Calculated properties

Within r²SCAN, ZnB₂Se₄ (space group I4̄, tetragonal) is found to have a ρ of 5.11 g/cm³, a decomposition energy ΔEd (compound minus competing phases) of 55 meV per atom and a cohesive energy of 3.76 eV atom⁻¹. AuRhO₂ (space group R3̄m, rhombohedral) (temperature: 300) was studied in Boltzmann equation in PET-MAD (on a structure that the potential relaxed and DFT didn't), where its phonon MFP at 50% of cumulative κL at room temperature from the Boltzmann transport equation with an MLIP equals 135.3 nm. Pd₉HgTlPb (space group I4mm, tetragonal) was studied in r²SCAN, where its volume per atom equals 16 Å^3/atom. Within r2SCAN's bands fitted to HSE06's (with spin-orbit coupling), CdZnGeS₄ (space group I4̄, tetragonal) is found to have an E_CBM − E_VBM of the bands used (HSE06+SOC) of 3.02 eV. Within r2SCAN+U, LiVO₂ (space group I4₁/amd, tetragonal) is found to have a formation energy per atom of -2.5 eV atom⁻¹. Within r2SCAN+rVV10, NaAuBi (space group F4̄3m, cubic) is found to have a ρ of 9.39 g/cm³, a decomposition energy ΔEd (compound minus competing phases) of 25 meV per atom, a cohesive energy of 2.77 eV atom⁻¹ and a N(EF) of 0.44 per eV per atom. Within r2SCAN+rVV10, MgWO4 (space group C2/m) is found to have a volume per atom of 13 Å^3/atom. Experiment gives MgWO4 (P2/c) a volume of 10.98 Å³/atom (diffraction). Within r2SCAN+D4, β-TaON is found to have a ρ of 11.01 g/cm³. Pm₃AgSnS₇ (space group P6₃, hexagonal) was studied in r²SCAN, where its ρ equals 5.38 g/cm³ and its decomposition energy ΔEd (compound minus competing phases) equals -2 meV per atom. Within r2SCAN+rVV10, PbCN₂ (space group C2/m, monoclinic) is found to have a largest principal effective mass of holes of 3.95 m_e, a separation ΔE between the top valence band and the next lower band at the hole band edge of 0.75 eV, a minimum interband spacing to the next-higher band over near-edge electron states of 1.40 eV, a minimum splitting between the top two valence bands near the VBM of 0.41 eV, a smallest effective mass of holes parallel to the layers of 0.33 m_e and a valence-band effective mass ratio of the heaviest to the lightest in-plane direction of 4.5. TiBe12 (space group I4/mmm) was studied in r²SCAN, where its spin polarization of the current (negative for minority spin) equals 0.0 %, its lowest Drude plasma frequency in any crystal direction equals 4.34 eV, its largest principal plasma frequency equals 6.49 eV, its ρ0λ equals 12.4 10⁻¹⁶ Ω m², its ρλ product along the best axis equals 8.0 10⁻¹⁶ Ω m² and its resistivity scaling figure of merit ρ0 × λ (worst axis) equals 17.0 10⁻¹⁶ Ω m². Within r2SCAN+rVV10, BaMgSe₂ (space group Cmc2₁, orthorhombic) is found to have a formation energy per atom of -1.8 eV atom⁻¹. Within r²SCAN, Ni3Ti-type HfPt₃ is found to have a formation energy per atom of -1.1 eV atom⁻¹. Measurements on HfPt3 (P63/mmc) find a formation enthalpy of -513 kJ/mol (298 K). Within HSE06, Cs₂CuMoCl₆ (space group Fm3̄m, cubic) is found to have a calculated direct gap Eg^dir of 2.69 eV and a ρ of 4.00 g/cm³. Cs2Br5F (space group P4mm) was studied in r2SCAN+rVV10, where its magnetization M equals 0.0 Bohr magnetons per atom. cubic K₂HfCl₆ was studied in r2SCAN+rVV10, where its ρ equals 3.22 g/cm³, its decomposition energy ΔEd (compound minus competing phases) equals 9 meV per atom and its cohesive energy equals 4.14 eV atom⁻¹.